{"compound": "thortveitite-type Sc₂Si₂O₇", "method": "GW (G0W0@PBE)", "theoretical bandgap [eV]": 7.20}
{"compound": "B2 AgSc", "method": "PBE+SOC", "theoretical bandgap [eV]": 0.00}
{"compound": "LiNaSO", "space_group": "P3m1, #156", "method": "PBE+SOC", "theoretical bandgap [eV]": 0.15}
{"compound": "HfSiO₄", "space_group": "Cmmm, #65", "system": "(100) in-plane biaxial strain of +2.4%", "method": "HSE06@PBE", "theoretical bandgap [eV]": 3.79, "observed": "unstrained HfSiO4 (amorphous): band gap = 6.0 eV"}
{"compound": "HfN", "space_group": "Fm3̄m, #225", "system": "in the TiN lattice", "method": "PW91", "theoretical bandgap [eV]": 0.00}
{"compound": "MoSSe", "space_group": "P3̄m1, #164", "system": "ε_[0001] = +3%, uniaxial", "method": "GW (G0W0@LDA)", "remark": "doubtful", "theoretical bandgap [eV]": 1.28, "observed": "MoSSe (Janus 1H monolayer, P3m1): optical gap = 1.75 eV (monolayer, 77 K, photoluminescence)"}
{"compound": "Al2AsP", "space_group": "P-4m2", "system": "+3% uniaxial strain along [001], other dimensions held", "method": "GLLB-SC", "theoretical bandgap [eV]": 2.14}
{"compound": "perovskite SrTaNO2", "space_group": "I4/mcm", "system": "+1.5% biaxial strain in the (100) plane", "method": "r2SCAN", "theoretical bandgap [eV]": 1.27, "observed": "unstrained SrTaNO2 (I4/mcm): band gap = 2.1 eV"}